DFT results

Formula; Symmetry; Case; Functional; Remark; Magnetic moment [μB per atom]; experiment
LaCeBr₆; P6̄; [112̄0] axis strained uniaxially by +2%; PBE; -; 0.1; -
Ca₂TiMnO₆; P4/mmm; -; PBEsol; not the ground state; 0.3; -
MnSnSe₃; R3; [0001] axis strained uniaxially by +1%; HSE06; -; 0.8; -
Bi2RuAlO6; P4/mmm; -; PBE; -; 0.1; -
CoAl (cobalt aluminide); P6₃/mmc; ferromagnetic configuration; PBEsol; -; 0.3; -
FeCo2NiB2; Cm; +2% biaxial strain in the (001) plane; PBEsol; -; 0.7; -
NbMoO₅; Amm2; -; LAK; -; 0.1; -
SrMnSi₂; I4/mmm; external pressure of 4 GPa; PBEsol; -; 0.5; -
MnFe2Co; Pmmm; -; LDA (VWN); -; 0.0; -
CoCr2VO6; C2; -; PBE+U; -; 0.0; -
TaCo; Pm3̄m; -; WC; -; 0.0; -
TiTaO4; P-4m2; at 16 GPa; r²SCAN; -; 0.2; -
Li₂NiZrO₄; C2/m; -; PBE; -; 0.2; -
Ba₂RuTaO₆; P4/mmm; -; revTPSS; -; 0.1; -
Mn3Pt; P-4m2; -2.25% biaxial strain in the (001) plane; PBEsol; -; 0.0; -
GdZnPO; R3̄m; [11̄00] axis strained uniaxially by +1%; PBE; -; 1.8; -
PtNi5; Pmmm; -3% uniaxial strain along [001], other dimensions held; PBE; -; 0.6; -
MoAl4; Immm; -; RPBE; -; 0.1; -
HfVS₄; P3̄m1; biaxially strained by -2% in the (0001) plane; PBE+D3(BJ); -; 0.2; -
TiV₂NbO₈; Pm; biaxially strained by +1% in the (010) plane; PBEsol; -; 0.2; -
TiWCo₄; F4̄3m; -; PBEsol; -; 0.3; -
Na₂MnNiF₆; R3̄; -; PBE+U; -; 0.3; -
MnCo₃Fe₈O₁₆; P4̄m2; -; PBE+U; -; 0.9; Co0.75Mn0.25Fe2O4 (alloy, Fd-3m): saturation moment per atom 0.4232 μB (nanostructure, 5 K, SQUID magnetometry to 50 kOe)
PtNi; Pmmn; -; r²SCAN; -; 0.6; PtNi (disordered, Fm-3m): saturation moment per atom 0.25 μB (disordered, vibrating sample magnetometer)